First-principles data

1. orthorhombic C6H4F2O [P212121]: r²SCAN+rVV10 volume 10 A^3/atom [lab value: volume 10.53 Å³/atom (200 K, diffraction)]
2. orthorhombic Al1 Sc2 Sn2 [Immm]: r2SCAN volume 23 A^3/atom
3. tetragonal Ag1 Br6 Cu1 Pd1 [P42nm]: r²SCAN+rVV10 volume 25 A^3/atom
4. trigonal Ba1 Pt2 Y1 Zn2 [P-3m1]: r2SCAN volume 23 A^3/atom
5. rhombohedral Ac3 K4 Pa1 S8 [R-3m]: r²SCAN+rVV10 volume 30 A^3/atom
6. K2CoS2 [Ibam]: r²SCAN+rVV10 volume 25 A^3/atom
7. monoclinic Mg1 O3 S1 [P21/c]: r2SCAN volume 12 A^3/atom
8. monoclinic Ag1 Sb1 Zn1 [C2/m]: r2SCAN volume 23 A^3/atom